First-principles data

Crystal  Symmetry  System  Method  Remark  Result  experiment
ZnSiO₃  R3c, rhombohedral  -  vdW-DF  -  ΔHf -2.27 eV atom⁻¹  ZnSiO3 (phase not stated): formation enthalpy -1260 kJ/mol (298 K)
SnTiMoSe₆  P3m1, trigonal  on the lattice of SnZrMoSe6  rVV10  doubtful  near-Fermi-level density of states (DOS, window half-width ≈ 0.2 eV) 0.384 states/eV per atom; spin polarisation of the electronic states near the Fermi level -5.07 %; largest local spin magnetic moment μ_spin 0.110 μB  -
Ga₃Al₃P₄N₂  P3m1, trigonal  -3.6% biaxial strain in the (11-20) plane, other dimensions held  DFT (PBEsol)  -  E_strain 38.28 meV/atom; direction-averaged in-plane stress σip (positive for tension) -10.89 GPa  -
Sc₃CuSiS₇  P6₃, hexagonal  -  MACE-MPA-0+D3(BJ) (machine-learned potential)  -  average volume per atom 17.7 A^3/atom  -
KBi₂NbO₆  R3, rhombohedral  -  hybrid DFT (HSE06)  -  calculated Eg^dir 4.280 eV; optical transition energy (median) 7.045 eV  -
TiCoGe  P6̄2m, hexagonal  at 10 GPa  PBEsol+SOC  -  calculated electronic band gap 0.00 eV  -
CsNa₂AsO₄  I4̄2m, tetragonal  -  DD-RSH-CAM  -  calculated electronic band gap 7.57 eV  -
PbHfSe₃  Amm2, orthorhombic  -  SCAN  -  optical absorption threshold at 10 per micron 1.911 eV; spectral reflectance at 589 nm 45.57 %; 589 nm refractive index 4.829; 589 nm extinction coefficient 1.228; 193 nm refractive index 1.155; 193 nm extinction coefficient 1.649  -
TiTa₂W₄  C2/m, monoclinic  -  PET-OMAD-S (machine-learned potential)  -  Hill shear modulus 71.81 GPa; isotropic Young's modulus in the Voigt–Reuss–Hill (VRH) scheme 194.2 GPa; νH 0.352; longitudinal wave velocity of the polycrystalline aggregate 4.333 km s⁻¹; vt (polycrystal) 2.072 km s⁻¹; elastic-constant Debye temperature TD 273.9 K  -
SbInO3  Pnma  -  DFT (r2SCAN)  -  CBM effective mass 0.69 m_e  -
Fe₂Co₃Sn  P3̄m1, trigonal  -  MACE-MPA-0 (machine-learned potential)  -  bulk modulus B0 192 GPa  -
TlCdCrBr₆  P312, trigonal  -  hybrid DFT (HSE06)  -  calculated electronic band gap 2.49 eV  -
C₂₀H₈S₂  P2₁/c, monoclinic  -  PET-OMAD-S+D3(BJ) (machine-learned potential)  -  average volume per atom 10.0 A^3/atom  volume 10.75 Å³/atom (173 K, diffraction)
Mg3Hg5S8  R3m  at 1 GPa  DFT (PBEsol)  -  average volume per atom 24.0 A^3/atom  -
CdGa₄P₄S  R3m, rhombohedral  -0.75% biaxial strain in the (10-10) plane  hybrid DFT (HSE06)  -  calculated electronic band gap 2.37 eV  -
Mn₆CN₂  P3̄1m, trigonal  -  DFT (r2SCAN)  doubtful  Hill shear modulus 103.2 GPa; isotropic Young's modulus in the Voigt–Reuss–Hill (VRH) scheme 259.1 GPa; C11 298.5 GPa; C12 116.7 GPa; C13 105.0 GPa; C33 344.3 GPa  -
rhombohedral YOCl  -  -  PET-OMAD-S+D3(BJ) (machine-learned potential)  -  C44 13.82 GPa; νH 0.288  -
InAlSe₃  Cmc2₁, orthorhombic  -1.5% biaxial strain in the (010) plane  DD-RSH-CAM  -  calculated Eg^dir 2.657 eV  -
Y₄Co₄InGa  C2, monoclinic  no spin  DFT (PBEsol)  -  calculated electronic band gap 0.00 eV  -
LaRuGe2  P21/m  -  OFR2  -  calculated electronic band gap 0.00 eV  -
Ti2Rh2MgZn  C2/m  -  DFT (PBEsol)  -  spectral reflectance at 589 nm 51.87 %; 589 nm refractive index 3.117; 589 nm extinction coefficient 2.992; 193 nm refractive index 1.020; 193 nm extinction coefficient 1.996  -
Sc₃Ag₃ReSe₈  R3̄m, rhombohedral  -  DFT (r2SCAN)  -  magnetic moment 0.20 Bohr magnetons per atom  -
ZrTiSSe₃  Pm, monoclinic  +1% uniaxial strain along [001]  hybrid DFT (HSE06)  -  calculated Eg^dir 0.764 eV  -
MoTiS₂Te₂  P6̄m2, hexagonal  -  DFT (LDA)  -  magnetic moment 0.02 Bohr magnetons per atom  -